Calculated properties

ordered Ta₀.₂₅Nb₀.₇₅Pd₂ in C2/m, monoclinic by r2SCAN -> mean distance from Ta to its 12 nearest neighbours 2.800 Å, mean distance from Nb to its 12 nearest neighbours 2.802 Å
NaInP₂Se₃S₃ in P1, triclinic, lattice parameters set to NaAlP₂Se₃S₃ values by r²SCAN+D3(BJ) -> lowest optical phonon at the zone centre (negative if imaginary) 44.10 cm⁻¹
KNaZnO₂ in C2/c, monoclinic by SevenNet-0 (machine-learned potential) -> formation energy -1.39 eV per atom
Ag₃AuAl₄ in P4/mmm, tetragonal by r2SCAN -> volume 16.4 Å³ per atom
wurtzite SiC, +1.2% uniaxial strain parallel to [11̄00] by r2SCAN -> lattice constant a 3.101 Å, lattice constant c 5.043 Å, density 3.194 g/cm³, mean distance to the nearest neighbour 1.887 Å, shortest distance from Si to its first shell of neighbours 1.887 Å, longest distance from Si to its first shell of neighbours 1.898 Å [observed: unstrained SiC (2H wurtzite, P63mc): density = 3.2 g/cm³ (single crystal, X-ray density, X-ray diffraction); unstrained SiC (α, wurtzite, P63mc): a = 3.081, c = 5.039 Å]
Hf₂Mn₃Ir in R3̄m, rhombohedral, (112̄0)-plane biaxial strain: -2% by SevenNet-0 (machine-learned potential) (remark: not the ground state; doubtful: it relaxed to a cell whose proportions differ from the given one's by over 8%) -> lowest optical phonon at the zone centre (negative if imaginary) 76.59 cm⁻¹
TaNi in P2₁/m, monoclinic by r2SCAN -> lowest optical phonon at the zone centre (negative if imaginary) 77.81 cm⁻¹
CdMg2O3 in P3m1 by HSE06 -> volume 13.3 Å³ per atom
SnHfSiGeO₇ in P1, triclinic by PBEsol -> transverse speed of sound in a polycrystal 3.080 km/s, elastic Debye temperature 432.7 K
Zr2TiCu in P4/mmm, +3% biaxial strain in the (100) plane by SCAN -> calculated band gap 0.00 eV
Ta3AgAu2 in C2/m by OFR2 -> density of states within about 0.4 eV of the Fermi level 0.771 states/eV per atom
Mg3ZnSe4 in R-3m by HSE06 -> calculated smallest direct gap 2.193 eV, hole mass (harmonic mean over directions) 0.550 m_e
Mg2ClI3 in Pm by r²SCAN+D3(BJ) -> highest zone-centre vibration of the computed cell 284.1 cm⁻¹
TaSn in P2₁3, cubic by r2SCAN -> volume 19.9 Å³ per atom
CaZn₂Ga₃ in P6/mmm, hexagonal by HSE06 -> bulk modulus 55 GPa
AlB2-type YB₂ in P6/mmm, hexagonal by vdW-DF2 -> formation energy -0.49 eV per atom
LiZn₂ScO₄ in I4̄2m, tetragonal by r2SCAN -> static dielectric constant 8.0
Cu₅Ga in Cmmm, orthorhombic, (001)-plane biaxial strain: -1% by HSE06 -> lowest optical phonon at the zone centre (negative if imaginary) 126.7 cm⁻¹
ScTa₅ in P6̄2m, hexagonal by PBEsol -> calculated band gap 0.00 eV
NaS in Cmce, orthorhombic by r2SCAN -> volume 22.5 Å³ per atom [observed: NaS (R-3m): volume = 26.23 Å³/atom (diffraction)]
Mg₂PbSiSb₄ in I4̄, tetragonal, (001)-plane biaxial strain: +0.8% by vdW-DF2 -> energy relative to the unstrained cell 0.582 meV/atom, mean in-plane stress, positive in tension 0.311 GPa
Ta₂CuAl₃ in R3̄m, rhombohedral by r2SCAN -> density 9.438 g/cm³, mean distance to the nearest neighbour 2.612 Å, lattice constant a 5.097 Å, lattice constant c 11.88 Å, mean distance from the Cu site to its 6 nearest neighbours 2.467 Å
Ga₆N₂P₃As in P3m1, trigonal by HSE03 -> calculated band gap 0.00 eV
Pd₂CoAu in P4/mmm, tetragonal by r2SCAN -> lowest optical phonon at the zone centre (negative if imaginary) 74.47 cm⁻¹
K4HClBr2 in P2/m, +1.5% biaxial strain in the (001) plane by M06-SX -> calculated smallest direct gap 5.151 eV
LaNiAl3 in I4mm by SOGGA -> resistivity times mean free path, ρλ (in the basal plane) 13.21 10⁻¹⁶ Ω m², resistivity times mean free path, ρλ (along c) 14.47 10⁻¹⁶ Ω m², Poisson's ratio (Hill average) 0.268, longitudinal speed of sound in a polycrystal 5.733 km/s, transverse speed of sound in a polycrystal 3.226 km/s, elastic Debye temperature 402.3 K
ScGe in Cmcm, orthorhombic, (001)-plane biaxial strain: +1.6% by r²SCAN-L -> density of states within about 0.2 eV of the Fermi level 0.503 states/eV per atom, mean Fermi velocity 4.410 10⁵ m/s, energy relative to the unstrained cell 2.476 meV/atom, mean in-plane stress, positive in tension 2.786 GPa
ordered Sn₀.₁Ge₀.₁Si₀.₈ in R3m, rhombohedral by PET-MAD-S 1.6 (machine-learned potential) -> elastic constant C44 41.91 GPa, Poisson's ratio (Hill average) 0.249, Vickers hardness (empirical estimate) 7.142 GPa, longitudinal speed of sound in a polycrystal 6.669 km/s, transverse speed of sound in a polycrystal 3.855 km/s, elastic Debye temperature 456.7 K
MgAgSn in F4̄3m, cubic by vdW-DF (remark: doubtful: it includes the strain energy of another functional's geometry) -> formation energy -0.05 eV per atom
In₆AlP₇ in I4̄m2, tetragonal by revM11 (remark: doubtful: the k-mesh, or the interpolation on it, may be too coarse) -> calculated smallest direct gap 8.387 eV
RbPdO6Br in P312, on the lattice of CsPdO6Br by PBEsol -> static dielectric constant 9.8
AgLa in Pm3̄m, cubic, lattice parameters set to MgLa values by LDA -> density of states within about 0.2 eV of the Fermi level 1.100 states/eV per atom, mean Fermi velocity 4.341 10⁵ m/s